Simulation summary

* Ge4 Sn1 Te5 [#160]: PBEsol volume per atom 27.1 Å^3/atom
* In3 S1 Se2, two-dimensional crystal: SevenNet-0 (machine-learned potential) formation energy per atom -0.53 eV/atom
* Al6 Ni2 Pt1 Rh3 [#99], biaxially strained by -2.25% in the (001) plane: PET-OMat-S (machine-learned potential) volume per atom 13.1 Å^3/atom
* C2 Si1 Zr1 [#186], -2.25% axial strain in the [0001] direction: r2SCAN+D3(BJ) average electron effective mass 0.52 m0
* TaMoC2 [P4/mmm]: PBE lowest optical-branch frequency at the BZ center (negative for an imaginary mode) 139.3 cm⁻¹
* Al3 B5 N8 [#38], at p = 6 GPa: rev-vdW-DF2 average electron effective mass 0.82 m0
* Ba3 O9 Ta1 Ti2 [#123], biaxially strained by -1% in the (001) plane: WC average DOS within approximately ±0.4 eV of the Fermi level 0.183 states/eV per atom
* TaSnSe4 [P-3m1]: PBE+D3(BJ) cell parameter a 3.648 Å, c-axis length 12.15 Å, calculated density 7.302 g/cm³, mean nearest-neighbour (NN) spacing 2.656 Å
* Ga1 N6 Sc5 [#38], biaxially strained by -0.5% in the (001) plane: PBEsol volume per atom 12.8 Å^3/atom
* S1 Se1 Te2 Zn4 [#156]: r²SCAN formation energy per atom -0.68 eV/atom
* lithium hafnate [#15]: LDA volume per atom 9.5 Å^3/atom
* Co1 Ge2 Pd1 Pt2 Si2 [#6]: AM05 (remark: doubtful: it includes the strain energy of another functional's geometry) formation energy per atom -0.55 eV/atom
* C3 Pb1 Si2 [#44], +1.6% axial strain in the [010] direction: mBJ directionally averaged hole effective mass (harmonic mean) 0.862 m0
* KMgHBr2 [Pmmm], on the lattice of RbMgHBr2: PBEsol (remark: without LO-TO splitting) highest phonon wavenumber at q = 0 (without LO–TO splitting) 1260 cm⁻¹
* Bi2 Cu1 Ni3 [#187], with the lattice vectors of Ni3CuIn2: PBE average DOS within approximately ±0.2 eV of the Fermi level 0.567 states/eV per atom
* As3 In4 P1 [#215], +0.75% axial strain in the [001] direction: PBE calculated density 5.176 g/cm³, mean nearest-neighbour (NN) spacing 2.628 Å, shortest center-to-vertex distance in the In coordination polyhedron 2.605 Å, longest In bond length in the first coordination shell 2.667 Å, average strain perpendicular to the loading direction -0.272 %
* argutite (germanium dioxide): GW (G0W0 from LDA) calculated direct gap E_g,dir 3.079 eV [experimental value: band gap = 4.68 eV (rutile, 10 K, optical absorption)]
* Al1 Cd1 In1 O4 [#160], -1% axial strain in the [0001] direction: MACE-MPA-0 (machine-learned potential) (remark: without LO-TO splitting) highest phonon wavenumber at q = 0 (without LO–TO splitting) 651 cm⁻¹
* B7N6P [I-4m2]: PET-OMAD-S (machine-learned potential) G_VRH 308.5 GPa, E_Hill 699.6 GPa, elastic modulus C11 706.9 GPa, elastic modulus C12 31.62 GPa, elastic modulus C13 184.3 GPa, elastic modulus C33 659.5 GPa
* Si2 Ti1 V1 [#25]: LDA lowest optical-branch frequency at the BZ center (negative for an imaginary mode) 109.6 cm⁻¹
* Mn2 Sn1 W1 [#225]: r²SCAN average Fermi velocity 3.013 10⁵ m/s
* orthorhombic barium orthosilicate: PBE (remark: doubtful: it includes the strain energy of another functional's geometry) formation energy per atom -2.95 eV/atom [experimental value: formation enthalpy = -2297 kJ/mol (298 K, calorimetry)]
* Co2 S1 Se1 [#156]: rev-vdW-DF2 formation energy per atom -0.25 eV/atom
* Pb2 S1 Se1 [#25]: PBE average electron effective mass 0.13 m0
* delta′-NbN [P63/mmc]: TPSS volume per atom 11.1 Å^3/atom [experimental value: volume = 10.55 Å³/atom (diffraction)]
* N2 Pb1 Zr1 [#156], at p = 3 GPa: HSEsol calculated band gap 1.22 eV
* zirconium diarsenide [#62]: vdW-DF2 average DOS within approximately ±0.4 eV of the Fermi level 0.206 states/eV per atom
* BaSrNb2O6 [P4/mmm]: SevenNet-l3i5 (machine-learned potential) volume per atom 14.0 Å^3/atom
* Mo1 S2 Se2 Sn1 [#187], biaxially strained by +2% in the (0001) plane: rev-vdW-DF2 (remark: without LO-TO splitting) highest phonon wavenumber at q = 0 (without LO–TO splitting) 342 cm⁻¹
* Hf1 Nb2 O8 W1 [#12]: PBEsol average DOS within approximately ±0.4 eV of the Fermi level 0.524 states/eV per atom
* B32 LiZn: r²SCAN volume per atom 14.2 Å^3/atom [experimental value: volume = 15.14 Å³/atom (diffraction)]
* Ga2 In1 O6 Sc1 [#146], biaxially strained by +0.75% in the (0001) plane: HSEsol calculated direct gap E_g,dir 4.448 eV